Computed values

tetragonal MgCdSi2P4 (I-4, no. 82); r2SCAN+D3(BJ)-ATM; average high-frequency dielectric constant: 8.636; direction-averaged n(0): 2.939
CdZn6Se7 (R3m); DFT (PBEsol) (remark: doubtful); average high-frequency dielectric constant: 7.590; direction-averaged n(0): 2.755
monoclinic Rb5TlC2O6F2 (Pm, no. 6); DFT (PBEsol); average high-frequency dielectric constant: 2.700; direction-averaged n(0): 1.643
orthorhombic potassium indium bromide (KIn3Br4) (Cmmm, no. 65); DFT (PBEsol) (remark: doubtful); average high-frequency dielectric constant: 5.519; direction-averaged n(0): 2.349
SrY2F8 (C2/m); HLE16; average high-frequency dielectric constant: 2.206; direction-averaged n(0): 1.485
orthorhombic BaScAgS2Se (Cmcm, no. 63), at p = 2 GPa; DFT (PBEsol) (remark: doubtful); average high-frequency dielectric constant: 8.214; direction-averaged n(0): 2.866
rhombohedral Sr3Zn3BiAs2H3 (R3, no. 146); DFT (PBEsol) (remark: doubtful); average high-frequency dielectric constant: 11.77; direction-averaged n(0): 3.431
tetragonal ZnTe (zinc telluride) (P4_2/mnm, no. 136); PBEsol+U; average high-frequency dielectric constant: 8.082; direction-averaged n(0): 2.843 [measured: ZnTe (F-43m): electronic permittivity 7.28; ZnTe (cubic, F-43m): refractive index 2.719 (at 2000 nm)]
Cs2AsBr5 (I4mm); BLYP; average high-frequency dielectric constant: 2.945; direction-averaged n(0): 1.716; linear birefringence (e-ray index minus o-ray index): -0.156
trigonal mercury magnesium sulfide (HgMgS2) (P3m1, no. 156); DFT (PBEsol) (remark: doubtful); average high-frequency dielectric constant: 6.794; direction-averaged n(0): 2.607
monoclinic thallium lithium magnesium oxide (TlLiMg3O4) (Cm, no. 8); r2SCAN meta-GGA; average high-frequency dielectric constant: 4.134; direction-averaged n(0): 2.033
trigonal potassium lead tin antimonide (K2PbSnSb2) (P3m1, no. 156); DFT (PBEsol) (remark: doubtful); average high-frequency dielectric constant: 13.48; direction-averaged n(0): 3.672
orthorhombic Sr2TaNO3 (Cmcm, no. 63), (010) biaxial strain, ε_∥ = -3.6%, ε_⊥ = 0; r2SCAN meta-GGA (remark: doubtful); average high-frequency dielectric constant: 5.176; direction-averaged n(0): 2.275
monoclinic lithium silver indium chloride (Li3AgIn2Cl6) (C2, no. 5); DFT (PBEsol); average high-frequency dielectric constant: 4.250; direction-averaged n(0): 2.062
tetragonal Cs4OBrI (I4mm, no. 107); r2SCAN+D3(BJ)-ATM (remark: doubtful); average high-frequency dielectric constant: 2.782; direction-averaged n(0): 1.668
triclinic aluminum gallium oxide (Al3GaO4) (P1, no. 1); r2SCAN+D3(BJ); average high-frequency dielectric constant: 3.888; direction-averaged n(0): 1.972
trigonal strontium lead telluride (SrPb2Te3) (P-3m1, no. 164); DFT (PBEsol) (remark: doubtful); average high-frequency dielectric constant: 13.88; direction-averaged n(0): 3.726
tetragonal Sr4NBiO (I4mm, no. 107); r2SCAN+D3(BJ) (remark: doubtful); average high-frequency dielectric constant: 7.962; direction-averaged n(0): 2.822
monoclinic Na3GaP2O8 (C2/m, no. 12), at the lattice parameters of Na3InP2O8; r2SCAN+D3(BJ)-ATM; average high-frequency dielectric constant: 2.615; direction-averaged n(0): 1.617
trigonal BaSrAl2Ga2O8 (P-3, no. 147); DFT (PBEsol); average high-frequency dielectric constant: 3.321; direction-averaged n(0): 1.822; linear birefringence (e-ray index minus o-ray index): -0.051
monoclinic KTlCu2Br2Cl2 (C2, no. 5); DFT (PBEsol); average high-frequency dielectric constant: 4.113; direction-averaged n(0): 2.028
tetragonal barium titanium nitride (BaTiN2) (I-42d, no. 122); r2SCAN meta-GGA; average high-frequency dielectric constant: 6.963; direction-averaged n(0): 2.639; linear birefringence (e-ray index minus o-ray index): -0.129
tetragonal YNbO4 (yttrium niobate) (I4_1/amd, no. 141); r2SCAN+D3(BJ)-ATM; average high-frequency dielectric constant: 3.771; direction-averaged n(0): 1.942; linear birefringence (e-ray index minus o-ray index): 0.146
monoclinic strontium magnesium selenide (Sr5MgSe6) (C2/m, no. 12); DFT (PBEsol); average high-frequency dielectric constant: 5.666; direction-averaged n(0): 2.380
triclinic zinc cadmium phosphide (ZnCd3P8) (P1, no. 1); DFT (PBEsol); average high-frequency dielectric constant: 10.17; direction-averaged n(0): 3.189
Cs3VO4 (I-42m); DFT (PBEsol); average high-frequency dielectric constant: 3.056; direction-averaged n(0): 1.748; linear birefringence (e-ray index minus o-ray index): 0.003
AgNb3O8 (C2/c); r2SCAN meta-GGA; average high-frequency dielectric constant: 5.797; direction-averaged n(0): 2.408
MgSb2 (I4122); DFT (PBEsol) (remark: doubtful); average high-frequency dielectric constant: 18.77; direction-averaged n(0): 4.333
monoclinic molybdenum tungsten oxide (Mo3WO12) (Cm, no. 8), (001)-plane biaxial strain: -1.2%; r2SCAN meta-GGA (remark: doubtful); average high-frequency dielectric constant: 5.239; direction-averaged n(0): 2.289
Rb4Sr4AsPBi2 (I4mm); DFT (PBEsol) (remark: doubtful); average high-frequency dielectric constant: 6.668; direction-averaged n(0): 2.582
rhombohedral Ra4SbP3H4 (R3m, no. 160); r2SCAN meta-GGA (remark: doubtful); average high-frequency dielectric constant: 5.911; direction-averaged n(0): 2.431
trigonal cesium calcium oxide (Cs2CaO2) (P-3m1, no. 164); HLE16; average high-frequency dielectric constant: 3.491; direction-averaged n(0): 1.868